PBEsol gives a (1 0 0) slab of α-TiPt (slab thickness = 9.1 Å) (remark: doubtful: the cells may differ in a second way, such as a distortion that only some of them made, so their differences needn't come from the stated change) a work function of 4.52 eV.
MACE-MPA-0 (machine-learned potential) predicts that the Fe-Co-Ni compound Fe2CoNi [No. 47] has a shear modulus (Hill average) of 50.36 GPa and a Young's modulus (Hill average) of 135.6 GPa.
PBE predicts that a (10-10) slab of cobalt nickel silicide CoNi2Si6 [No. 164] (slab thickness = 13.2 Å) has a mean distance to the nearest neighbour of 2.298 Å, a distance between the film's outermost nuclei of 12.02 Å and a shortest distance between two atoms of 2.239 Å.
PBE0@PBE predicts that a (10-10) slab of hexagonal CdS (slab thickness = 10.7 Å) has a computed band gap of 3.09 eV. In experiments on bulk CdS (P63mc), the band gap is 2.4 eV (bulk).
PBE gives the point defect Si(N) in Ga4PN3 [No. 215] (1 of 12 replaced) (remark: doubtful: the moment doesn't fit the electron count, so bands are partly filled on this k-mesh) a computed widest gap near the Fermi level of 0.201 eV and a computed gap between filled and empty levels of 0.000 eV.
LDA gives a sheet of MnI2 [P-3m1] (2 layers) (remark: not the ground state) a computed band gap of 0.72 eV. Experiment gives MnI2 (P-3m1) a band gap of 4.4 eV (film, 1 layer, scanning tunnelling microscopy and spectroscopy).
PBEsol gives a neutral H vacancy in RbMgH3 [Pm-3m] (40-atom cell, from the pure elements) a defect formation energy of 1.35 eV.
PBE gives the point defect F(O) (next to 2 Hf and 1 Sn) in hafnium tin oxide HfSnO4 [No. 65] (1 of 16 replaced) a computed widest gap near the Fermi level of 1.941 eV and a computed gap between filled and empty levels of 0.000 eV.
PBE predicts that a (0 1 0) slab of LaSeBr [No. 62] (slab thickness = 6.8 Å) has an electron affinity of 4.19 eV.
PBEsol predicts that the point defect Al(Ge) in ordered Ge0.5Sn0.5O2 [No. 65] (1 of 4 replaced) has a lattice constant a of 6.466 Å, a lattice constant b of 6.552 Å, a lattice constant c of 3.058 Å, a mean distance from the doped site to its 6 nearest neighbours of 1.932 Å and a change in volume per atom of 0.026 %.
LDA predicts that a (11-20) slab of ordered Ga0.5Al0.5P0.5Sb0.5 [No. 160] (slab thickness = 8.3 Å) has an ionization energy of 5.07 eV.
PBEsol gives ordered W0.5Mo0.5O3 [No. 85] a lattice constant a of 5.195 Å and a lattice constant c of 7.958 Å.